First-principles data

cubic lutetium tin oxide Lu₃SnO in Pm3̄m by DFT (r2SCAN) => mean atomic volume 20 A^3/atom
tetragonal Al₂CS in I4̄2d by DFT (r2SCAN) => mean atomic volume 15 A^3/atom
tetragonal copper manganese selenide Cu₄MnSe₄ in I4̄2m by r2SCAN+rVV10 => mean atomic volume 19 A^3/atom
Zn17MnW18N36 in P-3m1 by DFT (r2SCAN) => mean atomic volume 10 A^3/atom
orthorhombic sodium scandium titanium oxide NaScTiO₄ in Pmc2₁ by r2SCAN+rVV10 => mean atomic volume 11 A^3/atom
orthorhombic HgCd₂Se₂S in Cmc2₁ by r2SCAN+rVV10 => mean atomic volume 27 A^3/atom
hexagonal cerium iron carbide Ce₃FeC₃ in P6₃/m by DFT (r2SCAN) => mean atomic volume 18 A^3/atom
CuGe7As8Te20 in P1 by r2SCAN+rVV10 => mean atomic volume 27 A^3/atom
rhombohedral lithium tantalum oxide Li₇TaO₆ in R3 by DFT (r2SCAN) => mean atomic volume 9 A^3/atom
monoclinic ZnRu₁₅C₆₄O₆₄ in C2/m by r2SCAN+rVV10 => mean atomic volume 15 A^3/atom
Ca2CuAg in Amm2 by DFT (PBEsol) => mean atomic volume 24 A^3/atom
tetragonal cerium cobalt silicide CeCo₉Si₄ in I4/mcm by DFT (r2SCAN) => mean atomic volume 12 A^3/atom
Cu5Ge2S7 in C2 by hybrid DFT (HSE06) => mean atomic volume 18 A^3/atom
rhombohedral lanthanum zinc titanium fluoride LaZn₈Ti₇F₄₈ in R3̄ by r2SCAN0 => mean atomic volume 13 A^3/atom
orthorhombic ZrSbSe in Immm by DFT (r2SCAN) => mean atomic volume 24 A^3/atom
ilmenite lithium niobate by hybrid DFT (HSE06) => mean atomic volume 11 A^3/atom; vs experiment: volume = 11.26 Å³/atom (diffraction)